Crystal & Symmetry & System & measured & Functional & Remark & Result \\
\hline
TiZrS3Se & Pm & - & - & optPBE-vdW & - & cell volume per atom 22.6 Å^3/atom \\
ordered In$_{0.25}$Ga$_{0.25}$Al$_{0.5}$P$_{0.5}$Sb$_{0.5}$ & P2, No. 3 & - & - & DFT (PBEsol) & - & polycrystalline shear modulus in the Voigt-Reuss-Hill approximation 32.61 GPa; Young's modulus (Voigt–Reuss–Hill average) 83.35 GPa; maximum zone-centre phonon frequency ω$_{max}$ of the modelled cell 376.8 cm-1; E$_{mix}$ (ref. InAlPSb and GaAlPSb, both P2221) 5.664 meV per atom; Hill-averaged Poisson ratio 0.278; empirically estimated Vickers hardness 4.924 GPa \\
ordered Hg$_{0.75}$Zn$_{0.25}$S$_{0.75}$Se$_{0.25}$ & P3m1, No. 156 & - & - & MACE-MPA-0 (machine-learned potential) & - & formation enthalpy -0.28 eV/atom \\
RbAsCl$_3$F & P1, No. 1 & (001) biaxial strain, ε = -3% & - & DFT (PBEsol) & - & E$_{strain}$ 2.420 meV per atom; average in-plane stress (tensile positive) -0.455 GPa \\
AuPd & Pmma, No. 51 & cell parameters taken from AuAg & - & DFT (r2SCAN) & - & theoretical E$_{gap}$ 0.00 eV \\
RhPd$_2$Sn & P4/mmm, No. 123 & cell parameters taken from RhNi$_2$Sn & - & hybrid DFT (HSE06) & - & wavenumber of the lowest-lying optical phonon at the Brillouin zone centre (negative if imaginary) 159.8 cm-1 \\
MnHfBr$_6$ & R-3, No. 148 & - & - & DFT (PBEsol) & - & formation enthalpy -1.24 eV/atom \\
diantimony pentaselenide & Fdd2, No. 43 & - & - & r2SCAN50 & - & theoretical E$_{gap}$ 4.00 eV \\
ScTiPd$_4$Al$_2$ & P4/mmm, No. 123 & - & - & MACE-MPA-0 (machine-learned potential) & without LO-TO splitting & top zone-centre optical mode 279 cm-1 \\
W$_3$Ta & Ama2, No. 40 & - & - & DFT (PBEsol) & - & K$_0$ 288 GPa \\
Na$_2$RuClBr$_5$ & I4mm, No. 107 & - & - & PET-OMat-S (machine-learned potential) & - & cell volume per atom 34.8 Å^3/atom \\
TiPtAl & P6$_3$/mmc, No. 194 & uniaxial [11-20] strain of +1.2% & unstrained TiPtAl (P63/mmc): a = 4.393, c = 5.484 Å (single crystal, single-crystal X-ray diffraction) & DFT (r2SCAN) & - & lattice parameter along the a axis 4.407 Å; lattice parameter c 5.422 Å; mass per unit volume 9.754 g/cm3; average nearest-neighbor distance 2.597 Å; shortest Al–neighbor distance in the first coordination shell 2.540 Å; longest Al bond length in the first coordination shell 2.901 Å \\